First-principles data

formula, space group, functional, remark, result, experiment
CoNi₂Li, "P4/mmm, No. 123", MS2, -, net spin moment 0.7 μ_B/atom, -
MnTiBr6, R-3, SCAN, doubtful, electron effective mass m* 1.37 m_e, -
actinium oxide, "P3̄m1, No. 164", DFT-PBEsol, -, atomic volume 18 Å^3/atom, volume = 18.16 Å³/atom (diffraction)
Ca4Ti3O10, I4/mmm, DFT-PBEsol, -, E_form -3.2 eV/atom, Ca4Ti3O10 (Pbca): formation enthalpy = -5671.7 kJ/mol (298 K)